Calculated properties

ScMg11Hg in C2/m was studied in r2SCAN meta-GGA, where its V/N equals 22.5 Å3/atom.
Within r2SCAN+rVV10, tetragonal CaPd2P2 in I4/mmm, No. 139 is found to have a V/N of 16.5 Å3/atom.
orthorhombic Ho2TeSe2 in Immm, No. 71 was studied in r2SCAN+rVV10, where its V/N equals 30.9 Å3/atom.
Within r2SCAN meta-GGA, triclinic Lu8CrGe3O20 in P1, No. 1 is found to have a V/N of 13.4 Å3/atom.
Within r2SCAN meta-GGA, orthorhombic ScHf2N2 in Immm, No. 71 is found to have a V/N of 14.0 Å3/atom.
Within r2SCAN meta-GGA, orthorhombic Li32RuTa31O64 in Amm2, No. 38 is found to have a V/N of 9.5 Å3/atom.
Within r2SCAN+rVV10, In2SbP in I-42d is found to have a V/N of 29.7 Å3/atom.
orthorhombic SmTe3 in Cmcm, No. 63 was studied in r2SCAN+D4, where its V/N equals 30.9 Å3/atom.
Within r2SCAN+rVV10, HfTeO5 in Cc is found to have a V/N of 11.7 Å3/atom.
Within r2SCAN+rVV10, Ca3Ga2S6 in R-3m is found to have a V/N of 22.6 Å3/atom.
Within r2SCAN+rVV10, hexagonal ordered Sc0.5Al0.5N in P6_3mc, No. 186 is found to have a V/N of 11.2 Å3/atom.
monoclinic Pd5Te2 in C2/m, No. 12 was studied in r2SCAN+rVV10, where its V/N equals 17.2 Å3/atom.
Within r2SCAN meta-GGA, SrCoRuO5 in P21/c is found to have a V/N of 12.2 Å3/atom.
rhombohedral BaCu2Ga in R-3m, No. 166 was studied in GGA-PBEsol, where its V/N equals 21.8 Å3/atom.
Within r2SCAN+rVV10, monoclinic ZnAsS3 in C2/m, No. 12 is found to have a V/N of 20.8 Å3/atom.
tetragonal Sr2CuInO3S in P4/nmm, No. 129 was studied in r2SCAN meta-GGA, where its V/N equals 16.2 Å3/atom.
Within r2SCAN meta-GGA, triclinic ErBi15Nb16O64 in P1, No. 1 is found to have a V/N of 13.7 Å3/atom.
Within GGA-PBEsol, Zr5GaSn3 in P63/mcm is found to have a V/N of 20.8 Å3/atom. In experiments on it, the volume is 21.21 Å³/atom (diffraction).
hexagonal Mn5Ge3 in P6_3/mcm, No. 193 was studied in r2SCAN+rVV10, where its V/N equals 13.8 Å3/atom.
PdTl2 in I4/mcm was studied in r2SCAN meta-GGA, where its V/N equals 22.6 Å3/atom. In the lab, it shows a volume of 21.58 Å³/atom (diffraction).
CaRuO4 in Pbcn was studied in r2SCAN meta-GGA, where its V/N equals 13.2 Å3/atom.
orthorhombic MnGa7Mo8O32 in Fmm2, No. 42 was studied in HSE06 hybrid DFT, where its V/N equals 10.6 Å3/atom.
Within r2SCAN+rVV10, CeHCl2 in P63/mmc is found to have a V/N of 21.9 Å3/atom.
Within r2SCAN+rVV10, monoclinic GeSiTe3 in P2_1/c, No. 14 is found to have a V/N of 33.3 Å3/atom.